When PtPb2O4 in Pbam is calculated with r²SCAN, the net spin moment is 0.00 μB/atom. We ran GGA-PBEsol on Mo3S4 in R-3 and found that its calculated bandgap is 0.00 eV. Experimentally, it has a band gap of 0 eV (Mo6PbS8 type, a metal, no gap). We ran HSE06+D3 on CsKTe in P4/nmm and found that its calculated lowest direct bandgap is 2.96 eV, its mass density is 3.79 g/cm^3 and its signed distance to the hull of all other phases (positive above) is 25 meV atom⁻¹. When Al2GaN3 in Cm is calculated with HSE, the calculated lowest direct bandgap is 4.71 eV, the mass density is 4.28 g/cm^3 and the signed distance to the hull of all other phases (positive above) is 6 meV atom⁻¹. In experiments on Al2GaN3 (alloy, P63mc), the band gap is 4.87 eV (film, optical transmittance and reflectance). We ran HSE on α-manganese(II) molybdate (carriers: electrons) (remark: without spin-orbit coupling) and found that its minimum eigenvalue of the electron effective mass tensor at the HSE06 level is 2.69 m_0, its effective mass m* of electrons along the axis of largest mass from the HSE06 hybrid functional is 32.08 m_0, its assured HSE06 electron DOS effective mass is 4.20 m_0, its n-type Fermi surface complexity factor N_v*K* from HSE06 is 1.4, its assured Fermi surface complexity factor for electrons from HSE06 is 1.4 and its minimum vertical separation between the two lowest conduction bands near the CBM (HSE06) is 0.02 eV. We ran r²SCAN+rVV10 on a (10-14)-oriented Sc2SbS surface in R-3m and found that its work function is 3.61 eV. When MoTiN2 in P21/m is calculated with r²SCAN, the ΔH_f is -1.11 eV atom⁻¹. We ran r²SCAN+U on CoMgO2 in P21/m and found that its mass density is 5.04 g/cm^3 and its signed distance to the hull of all other phases (positive above) is 4 meV atom⁻¹. When Ga2Zn2O5 in R3m is calculated with r²SCAN, the phononic thermal conductivity κ_ph parallel to the crystallographic a axis at room temperature from the BTE at the r2SCAN level is 10.80 W/m·K, the r2SCAN lattice thermal conductivity κ_L in the b direction at room temperature from the phonon Boltzmann equation is 10.80 W/m·K, the lattice contribution to the c-axis thermal conductivity at room temperature from Boltzmann transport theory at the r2SCAN level is 9.18 W/m·K, the cutoff MFP giving half of the total lattice thermal conductivity at room temperature by the BTE with the r2SCAN meta-GGA is 26.4 nm, the r2SCAN-BTE orientationally averaged lattice thermal conductivity at room temperature in the isotopically pure limit is 10.48 W/m·K and the r2SCAN BTE 4ph share of heat-carrying phonon scattering at room temperature is 6.8 %. When a (10-12)-oriented InSc2C MAX phase surface is calculated with r²SCAN, the work function is 3.14 eV. We ran B3LYP on CuAu-ordered In0.5Ga0.5P and found that its net spin moment is 0.00 μB/atom. When cubic perovskite barium titanium oxide is calculated with HSE, the calculated bandgap is 3.22 eV. Experimentally, BaTiO3 (Pm-3m) has a band gap of 3.41 eV (thermal gap from high-temperature equilibrium conductivity (above 600 C), conductivity minimum vs PO2).